DFT results

Task: estimate the optB88-vdW result for MoReS₄ (space group R3m).
Answer: DOS within ~0.2 eV of E_F 0.684 states/eV per atom

Task: estimate the DFT-LDA result for GeSi7 (space group Pm) (+4.5% shear strain between [010] and [100]).
Answer: ΔE vs. the undeformed cell 5.994 meV/atom and τ_shear 2.123 GPa

Task: estimate the PBE0@PBE result for matlockite-type SrFCl (uniaxial [100] strain of +3%).
Answer: calculated bandgap 8.12 eV

Task: estimate the DFT (PBE) result for a sheet of MoS2 (+3.6% biaxial strain in its plane).
Answer: average nearest-neighbor distance 2.442 Å, distance between the outermost atomic planes 3.055 Å, shortest Mo–neighbor distance in the first coordination shell 2.442 Å and longest center-to-vertex distance in the Mo coordination polyhedron 2.442 Å

Task: estimate the DFT-LDA result for cubic tungsten trioxide.
Answer: calculated bandgap 0.56 eV
Experiment gives WO3 (phase not stated) a band gap of 2.7 eV (indirect, approximate).

Task: estimate the SevenNet-0 (machine-learned potential) result for ZrTiGeSi3 (space group C2) (-2% biaxial strain in the (001) plane).
Answer: mean atomic volume 15.4 Å³ per atom

Q: What does PBE+D3(BJ) give for Ga₃P₂As (space group P3m1) (+1.5% shear deformation between [112̄0] and [0001])?
A: The reciprocal of the direction-averaged inverse hole effective mass is 0.176 m₀.

Task: estimate the DFT (PBE) result for AlGaSnO₅ (space group P2/m).
Answer: electron effective mass 0.28 m₀

Q: What does DFT (PBE) give for B2 BeCo?
A: The bulk modulus B_0 is 198 GPa.

Task: estimate the DFT (PBEsol) result for monoclinic bismuth oxide (under biaxial strain of +1.5% in the (010) plane).
Answer: mean atomic volume 16.4 Å³ per atom
In the lab, unstrained Bi2O3 (P21/c) shows a volume of 16.51 Å³/atom (diffraction).

Q: What does DFT (PBE) give for K2NiF4-type strontium orthostannate (space group I4/mmm) (at 4 GPa)?
A: The mean atomic volume is 14.9 Å³ per atom.

Task: estimate the DFT (PBE) result for Mn₂IrPd (space group P4/mmm).
Answer: maximum site-projected spin moment 3.290 μB

Q: What does DFT (PBEsol) give for Ni₂CuAl (space group P3m1)?
A: The DOS within ~0.4 eV of E_F is 0.596 states/eV per atom.

Q: What does DFT (PBE) give for NbTa2O6 (space group P-3m1) (+2.4% biaxial strain in the (0001) plane, other dimensions held)?
A: The DOS within ~0.2 eV of E_F is 0.583 states/eV per atom, the ΔE vs. the undeformed cell is 21.58 meV/atom and the ⟨σ_∥⟩ (tension positive) is 12.99 GPa.

Task: estimate the vdW-DF-cx result for Zr2CSi (space group Pmmn) (at 1.5 GPa).
Answer: DOS within ~0.2 eV of E_F 0.263 states/eV per atom

Q: What does DFT (PBEsol) give for InB₃N₄ (space group P4̄3m)?
A: The mass density is 5.275 g/cm³, the average nearest-neighbor distance is 1.706 Å, the lattice parameter a is 4.000 Å and the average distance from the In site to its 4 nearest neighbors is 1.967 Å.

Q: What does r2SCAN+rVV10 give for In₂ZnF₄ (space group I4/mmm) (remark: doubtful: it includes the strain energy of another functional's geometry)?
A: The ΔH_f is -2.09 eV per atom.

Task: estimate the r2SCAN meta-GGA result for a 2D sheet of MoReTe₄.
Answer: electron work function 4.54 eV

Task: estimate the LDA (VWN) result for CsTiICl₂ (space group P4/mmm) (uniaxial [100] strain of -2.25%).
Answer: net spin moment 0.40 μB/atom

Task: estimate the PET-MAD-S 1.6 (machine-learned potential) result for Y₃Au₃Sb₄ (space group I4̄3d) (under biaxial strain of -1.2% in the (001) plane).
Answer: mean atomic volume 24.0 Å³ per atom
Measurements on unstrained Y3Au3Sb4 (I-43d) find a volume of 23.66 Å³/atom (diffraction).

Q: What does DFT (PBEsol) give for silver?
A: The bulk modulus B_0 is 119 GPa.
Experiment gives it a bulk modulus of 102 GPa (cubic, 298 K, adiabatic).

Q: What does DFT (PBE) give for Mg₄SnSiO₈ (space group P2/m)?
A: The mass density is 4.280 g/cm³, the average nearest-neighbor distance is 1.956 Å, the lattice parameter a is 5.124 Å, the b-axis lattice constant is 2.973 Å, the c-axis length is 9.482 Å and the angle between the a and c axes of the conventional cell is 92.42 deg.

Q: What does r2SCAN meta-GGA give for Zn₃HgS₂Se₂ (space group Cm)?
A: The calculated bandgap is 1.16 eV.

Task: estimate the PBE+D3(BJ) result for Ba2AuAlCl8 (space group P4mm).
Answer: mass density 4.031 g/cm³, average nearest-neighbor distance 2.650 Å, lattice parameter a 4.862 Å, c-axis length 13.63 Å and average distance from the Al site to its 5 nearest neighbors 2.402 Å

Task: estimate the DFT (PBE) result for LaAl₃O₆ (space group R3).
Answer: ΔH_f -2.99 eV per atom

Q: What does r2SCAN meta-GGA give for HfWMo₂N₄ (space group P2/m)?
A: The mean atomic volume is 10.4 Å³ per atom.

Task: estimate the HSE03 result for titanium orthosilicate (space group Cmmm) (under biaxial strain of -0.75% in the (010) plane).
Answer: calculated bandgap 2.40 eV

Task: estimate the DFT (PBE) result for Co3ZnN (space group Pm-3m).
Answer: DOS within ~0.2 eV of E_F 0.860 states/eV per atom, near-E_F spin polarization -32.95 % and maximum site-projected spin moment 0.982 μB

Q: What does DFT-LDA give for rock-salt NbC (space group Fm-3m)?
A: The mean atomic volume is 10.7 Å³ per atom.
In the lab, NbC (Fm-3m) shows a volume of 11.16 Å³/atom (diffraction).

Task: estimate the HSE03 result for defect chalcopyrite CdAl2S4 (space group I-4).
Answer: calculated E_g^dir 3.679 eV
Measurements on it find a band gap of 4.2 eV (tetragonal, approximate).

Q: What does DFT-LDA give for HfW2TiSi4 (space group Pmm2) (at 10 GPa)?
A: The DOS within ~0.2 eV of E_F is 0.387 states/eV per atom.

Q: What does DFT (PBE) give for platinum(II) sulfide (space group P4₂/m)?
A: The mass density is 10.81 g/cm³, the average nearest-neighbor distance is 2.336 Å, the lattice parameter a is 6.481 Å, the c-axis length is 6.647 Å and the average distance from the Pt site to its 4 nearest neighbors is 2.351 Å.
Measurements on PtS (P42/mmc) find a density of 10.04 g/cm³ (298 K).